With r²SCAN, we obtain for the Fe-Al compound Fe₄Al₃ (I4/mmm) a highest magnetic moment on any atom of 2.69 Bohr magnetons, a volume magnetization μ0M of 0.00 T, a magnitude of the spin polarization at the Fermi level of 0.00 % and an energy of the lowest non-ferromagnetic order relative to the ferromagnetic state of -14 meV per magnetic atom.
With r²SCAN+rVV10, we obtain for barium indium iodide (Ba₄InI₃) (P2/c) a highest magnetic moment on any atom of 0.11 Bohr magnetons, a volume magnetization μ0M of 0.01 T, a magnitude of the spin polarization at the Fermi level of 42 % and an energy of the lowest non-ferromagnetic order relative to the ferromagnetic state of 6 meV per magnetic atom.
With r²SCAN+rVV10, we obtain for copper manganese telluride (CuMnTe₄) (P2/m) (remark: the magnetic order is undecided) a highest magnetic moment on any atom of 3.91 Bohr magnetons, a volume magnetization μ0M of 0.28 T, a magnitude of the spin polarization at the Fermi level of 19 % and an energy of the lowest non-ferromagnetic order relative to the ferromagnetic state of 0.0 meV per magnetic atom.
With r²SCAN, we obtain for rhodium hafnium zirconium oxide (RhHf₇Zr₈O₃₂) (P1) (remark: the magnetic order is undecided) a highest magnetic moment on any atom of 0.52 Bohr magnetons, a volume magnetization μ0M of 0.02 T and an energy of the lowest non-ferromagnetic order relative to the ferromagnetic state of 0.0 meV per magnetic atom.
Calculations on Fe2TiO5 (Cmcm) with r²SCAN+U yield a highest magnetic moment on any atom of 3.90 Bohr magnetons, a volume magnetization μ0M of 0.00 T and an energy of the lowest non-ferromagnetic order relative to the ferromagnetic state of -116 meV per magnetic atom.
In experiments on Sr2Mn2O5 (Pbam), the ordered moment is 3.44 μB (for Mn, 20 K, neutron powder diffraction). Calculations on strontium manganese oxide (Sr₂Mn₂O₅) (Pbam) with r²SCAN yield a highest magnetic moment on any atom of 3.06 Bohr magnetons, a volume magnetization μ0M of 0.00 T and an energy of the lowest non-ferromagnetic order relative to the ferromagnetic state of -82 meV per magnetic atom.
With r²SCAN+rVV10, we obtain for titanium sesquisulfide (C2/m) (remark: the magnetic order is undecided) a highest magnetic moment on any atom of 0.17 Bohr magnetons, a volume magnetization μ0M of 0.00 T, a magnitude of the spin polarization at the Fermi level of 0.00 % and an energy of the lowest non-ferromagnetic order relative to the ferromagnetic state of -1 meV per magnetic atom.
With r²SCAN, we obtain for calcium iridium oxide (Ca₂Ir₃O₈) (R3̄m) (remark: the magnetic order is undecided) a highest magnetic moment on any atom of 0.14 Bohr magnetons, a volume magnetization μ0M of 0.07 T and a magnitude of the spin polarization at the Fermi level of 71 %.
With r²SCAN, we obtain for the Mn-Al compound MnAl₄ (I4/m) a highest magnetic moment on any atom of 3.14 Bohr magnetons, a volume magnetization μ0M of 0.00 T, a magnitude of the spin polarization at the Fermi level of 0.00 % and an energy of the lowest non-ferromagnetic order relative to the ferromagnetic state of -152 meV per magnetic atom.
Calculations on calcium iron nitride (Ca₂Fe₂N₃) (C2/m) with r²SCAN yield a highest magnetic moment on any atom of 2.83 Bohr magnetons, a volume magnetization μ0M of 0.00 T and an energy of the lowest non-ferromagnetic order relative to the ferromagnetic state of -520 meV per magnetic atom.
Calculations on chromium aluminum boride (Cr₃AlB₄) (Pmmm) with r²SCAN (remark: the magnetic order is undecided) yield a highest magnetic moment on any atom of 1.53 Bohr magnetons, a volume magnetization μ0M of 0.00 T, a magnitude of the spin polarization at the Fermi level of 0.00 % and an energy of the lowest non-ferromagnetic order relative to the ferromagnetic state of -1 meV per magnetic atom.
With r²SCAN, we obtain for Bi7Ru16AsO48 (Cm) a highest magnetic moment on any atom of 1.34 Bohr magnetons, a volume magnetization μ0M of 0.08 T and an energy of the lowest non-ferromagnetic order relative to the ferromagnetic state of -48 meV per magnetic atom.